First-principles data

Al2BaTe4 (space group I422) by PET-OMAD-S (machine-learned potential) → average volume per atom 34.0 Å3/atom; vs experiment: Al2BaTe4 (P4/nbm): volume 34.77 Å³/atom (diffraction)
Si2Ge3C (space group Imm2) by PBEsol → average volume per atom 17.8 Å3/atom